Computed values

formula & space group & method & average volume per atom [A^3/atom] & expt. \\
\hline
ScZr$_{2}$Si$_{2}$ & No. 127 & DFT-r2SCAN & 19 & - \\
Li$_{6}$Fe$_{2}$O$_{7}$ & No. 18 & r2SCAN+U & 10 & - \\
O1-NiO$_{2}$ & No. 164 & r2SCAN+U & 10 & - \\
monoclinic Sr$_{2}$ZnWO$_{6}$ & - & DFT-r2SCAN & 12 & volume = 12.52 Å³/atom (diffraction) \\
Bi-V & - & r2SCAN+rVV10 & 31 & Bi (R-3m): volume = 35.39 Å³/atom (diffraction) \\
Ga2AlAs3 & I-4m2 & DFT-r2SCAN & 23 & - \\
CsP$_{3}$O$_{8}$ & No. 147 & DFT-r2SCAN & 14 & - \\
Nd5Th3P8 & R-3m & r2SCAN+rVV10 & 25 & - \\
alpha-Co$_{2}$SiO$_{4}$ & - & DFT-r2SCAN & 10 & volume = 10.62 Å³/atom (diffraction) \\
Ta$_{4}$InC$_{2}$ & No. 63 & DFT-r2SCAN & 15 & - \\
AgCd$_{2}$AlS$_{4}$ & No. 8 & DFT-HSE06 & 24 & - \\
Mg$_{3}$ZnO$_{4}$ & No. 221 & DFT-r2SCAN & 9 & - \\
SrSeO$_{4}$ & No. 60 & DFT-r2SCAN & 14 & SrSeO4 (P21/c): volume = 14.52 Å³/atom (diffraction) \\
inverse spinel Zn2SnO4 & Imma & DFT-HSE06 & 12 & - \\
ScSnO & No. 129 & DFT-r2SCAN & 18 & - \\
AlCu$_{2}$Dy & P6$_{3}$/mmc & DFT-r2SCAN & 17 & - \\